Computed values

Within PBEsol, Ni2B (I4/mcm) is found to have a density of states within about 0.2 eV of the Fermi level of 0.604 states/eV per atom, a Drude plasma energy (mean over directions) of 4.939 eV, a Drude plasma energy (in the basal plane) of 4.568 eV, a Drude plasma energy (along c) of 5.608 eV, a resistivity times mean free path, ρλ (mean over directions) of 7.821 10⁻¹⁶ Ω m² and a resistivity times mean free path, ρλ (in the basal plane) of 9.338 10⁻¹⁶ Ω m².

Experiment gives Au1 Ge1 Sc1 (P63mc) a volume of 18.34 Å³/atom (diffraction). Au1 Ge1 Sc1 (No. 186) was studied in PBEsol, where its volume equals 18.2 Å³/atom.

Within PET-OMAD-S (machine-learned potential), chalcopyrite Ga2PAs (I-42d) is found to have an elastic constant C44 of 54.21 GPa, a Poisson's ratio (Hill average) of 0.256, a Vickers hardness (empirical estimate) of 6.239 GPa, a longitudinal speed of sound in a polycrystal of 5.140 km/s, a transverse speed of sound in a polycrystal of 2.943 km/s and an elastic Debye temperature of 350.9 K.

Si3 Sn1 (No. 115) (-2.4% [100] uniaxial strain) was studied in PBEsol, where its transverse speed of sound in a polycrystal equals 3.459 km/s and its elastic Debye temperature equals 403.5 K.